DFT results

[MACE-MPA-0 (machine-learned potential)] NbCaBa2O6 (space group C2/m, No. 12): E_form = -2.83 eV atom⁻¹
[PBEsol+SOC] MnPdLaGe2 (space group I-4m2, No. 119), at a pressure of 5 GPa: DOS near E_F (about ±0.2 eV) = 0.560 states/eV per atom, largest local magnetic moment (spin contribution) = 3.229 Bohr magnetons, magnitude of the largest atomic orbital magnetic moment = 0.010 Bohr magnetons
[LDA] Li2Ca (space group Fd-3m, No. 227): mean atomic volume = 25.6 Å3/atom [experiment: volume 28.94 Å³/atom (diffraction)]
[PET-MAD-S 1.6 (machine-learned potential)] V2CN (space group P3m1, No. 156): bulk modulus B_0 = 264 GPa
[PBEsol] Cu3Ru (space group I4/mmm, No. 139): DOS near E_F (about ±0.2 eV) = 1.164 states/eV per atom, average Fermi velocity = 1.637 10⁵ m/s, G_H = 69.73 GPa, Hill-averaged Young's modulus = 187.8 GPa, second-order elastic constant C11 = 252.8 GPa, second-order elastic constant C12 = 178.8 GPa
[r2SCAN] lanthanum fluoroselenide (space group P63mc, No. 186): D_calc = 5.296 g cm⁻³, average nearest-neighbor distance = 2.672 Å, cell length a = 4.263 Å, unit-cell edge length c = 9.436 Å, mean La-site bond distance (CN = 3) = 2.508 Å
[GW (G0W0@PBE)] sodium azide (space group C2/m, No. 12): calculated electronic band gap = 7.36 eV
[PBEsol+DMFT] CuRh2Ta (space group Fm-3m, No. 225): maximum long-time d-shell magnetic moment in the paramagnetic phase = 0.017 Bohr magnetons, largest equal-time local magnetic moment of any d shell = 1.214 Bohr magnetons, effective mass enhancement = 1.056
[LDA] In3Sc2YS6 (space group C2/m, No. 12): calculated electronic band gap = 0.53 eV
[r2SCAN] Zn4CoMn (space group P4/mmm, No. 123), ε = -3% along [100], all other strain components zero: magnetization M = 0.82 μB per atom
[HSEsol] OII-hafnium(IV) oxide, uniaxial strain ε = -1% along [010]: calculated electronic band gap = 4.76 eV [experiment: unstrained HfO2 (phase not stated): band gap 5.93 eV]
[r2SCAN] MnNa3H6 (space group R-3, No. 148), under biaxial strain of -3.6% in the (11-20) plane: mean atomic volume = 10.1 Å3/atom
[PBEsol] AlMo2Ti3 (space group P4/mmm, No. 123): room-temperature resistivity = 28.7 micro-ohm cm
[PBEsol] AuRu (space group P4/nmm, No. 129): frequency of the lowest Γ-point optical mode (negative values denote imaginary frequencies) = 66.90 cm⁻¹
[PBEsol+D3(BJ)] cesium hexafluoroiodate(V) (space group R-3m, No. 166): mean atomic volume = 19.3 Å3/atom
[LDA] Au3Nb2 (space group Immm, No. 71) (remark: doubtful: it includes the strain energy of another functional's geometry): E_form = -0.15 eV atom⁻¹
[r2SCAN] Li6S2Se (space group I4/mmm, No. 139): cell length a = 4.091 Å, unit-cell edge length c = 17.39 Å, D_calc = 2.108 g cm⁻³, average nearest-neighbor distance = 2.494 Å, shortest center-to-vertex distance in the S coordination polyhedron = 2.486 Å, distance from S to its farthest first-shell neighbor = 2.489 Å
[PBEsol] Al3NPAs (space group P3m1, No. 156): bulk modulus B_0 = 94 GPa
[PET-OMat-S (machine-learned potential)] ordered Ga0.5Al0.5As (space group R3m, No. 160): mean atomic volume = 23.7 Å3/atom
[r2SCAN] Ru2ScP2 (space group I4/mmm, No. 139): bulk resistivity × MFP, c direction = 11.38 10⁻¹⁶ Ω m²
[LDA] Hf3S3SeTe2 (space group P31m, No. 157) (remark: doubtful: the gap is so narrow that the bands may be crossed or inverted): calculated minimum vertical band gap = 0.886 eV
[LDA+U] EuAs2O4I (space group P4/mmm): magnetization M = 0.75 μB per atom
[PET-MAD-S 1.6 (machine-learned potential)] ZrHf2CN (space group R3m, No. 160): E_form = -1.26 eV atom⁻¹
[PBEsol] ScCu2Sn3 (space group P6/mmm): E_form = 0.10 eV atom⁻¹
[HSE06] NiZnGa (space group P42/mmc): mean atomic volume = 15.0 Å3/atom
[HSE06+D3(BJ)] Sb4Se3 (space group Pnma, No. 62), at a pressure of 2 GPa: calculated electronic band gap = 1.30 eV
[PBEsol] AlB2As3 (space group I-4m2, No. 119): mean atomic volume = 16.5 Å3/atom
[HSE06] Al3Cd2Sr (space group P6/mmm, No. 191): calculated electronic band gap = 0.00 eV
[MS-PBEl] SnAl2In (space group Fm-3m, No. 225), same cell size and shape as InGa2Sn (remark: doubtful): DOS near E_F (about ±0.2 eV) = 0.443 states/eV per atom, average Fermi velocity = 12.32 10⁵ m/s
[HSE06] Fe2SrPAs (space group I4mm, No. 107): mean atomic volume = 16.7 Å3/atom
[HSE06] RhCdTlCl6 (space group P312, No. 149), under biaxial strain of +1% in the (10-10) plane: frequency of the lowest Γ-point optical mode (negative values denote imaginary frequencies) = 28.04 cm⁻¹
[PBEsol] PbCs2Cl2At2 (space group I4/mmm, No. 139): bulk modulus B_0 = 15 GPa